Calculated properties

La2AsSb (space group P63/mmc), (11-20) surface, 4.4 Å film by DFT-HSE06 -> theoretical lowest direct band-gap energy E_dir 1.179 eV
ordered InAs0.5Sb0.5 (space group #26), (110) face, 3.9 Å film by TM -> theoretical lowest direct band-gap energy E_dir 1.535 eV; vs expt.: InAs0.5Sb0.5 (alloy, zinc blende, F-43m): band gap = 0.11 eV (film, 5 K, magneto-infrared transmission)
SiBiTe3 (space group R-3), sheet, 3 layers by rVV10 -> theoretical lowest direct band-gap energy E_dir 0.824 eV; vs expt.: bulk SiBiTe3 (R-3): band gap = 0.25 eV (infrared absorption edge)
Cd3SeTe2 (space group #9), (010) face, 20.2 Å film by HISS -> theoretical lowest direct band-gap energy E_dir 2.056 eV
arsenopyrite-type FeAsTe by N12-SX -> theoretical lowest direct band-gap energy E_dir 1.601 eV
Na2LiCoH6 (space group Fm-3m), (110) surface, 7.4 Å film by DFT-HSE06 -> theoretical lowest direct band-gap energy E_dir 4.085 eV
NaSbS2, (001) film, about 11 Å thick, with Li for the outermost Na by HSEsol -> theoretical lowest direct band-gap energy E_dir 0.895 eV
HfCu2S3 (space group #11) by DFT-r2SCAN -> theoretical lowest direct band-gap energy E_dir 0.811 eV
HgCaO2 (space group #194), (11-20) face, 7.1 Å film by DFT-HSE06 -> theoretical lowest direct band-gap energy E_dir 3.805 eV
Al2InBAs4 (space group #160), (11-20) face, 3.9 Å film by DFT (LDA) -> theoretical lowest direct band-gap energy E_dir 1.642 eV
BiSF (space group P3m1), sheet, 3 layers by HSE12 -> theoretical lowest direct band-gap energy E_dir 1.164 eV
KTcO3 (space group P21/m) by DFT-PBEsol -> theoretical lowest direct band-gap energy E_dir 0.885 eV
ZnCaAs (space group #12), (010) face, 12.6 Å film by DFT-PBEsol -> theoretical lowest direct band-gap energy E_dir 0.699 eV
Hg3STe2 (space group #44), (010) face, 6.7 Å film by DFT-HSE06 -> theoretical lowest direct band-gap energy E_dir 1.526 eV
Pt2ZrSe4Te2 (space group #8), freestanding sheet, 1 layer by HSE06+D3(BJ) -> theoretical lowest direct band-gap energy E_dir 0.750 eV
AlIn2As2Sb (space group #119), (100) face, 6.5 Å film by DFT-HSE06 -> theoretical lowest direct band-gap energy E_dir 1.164 eV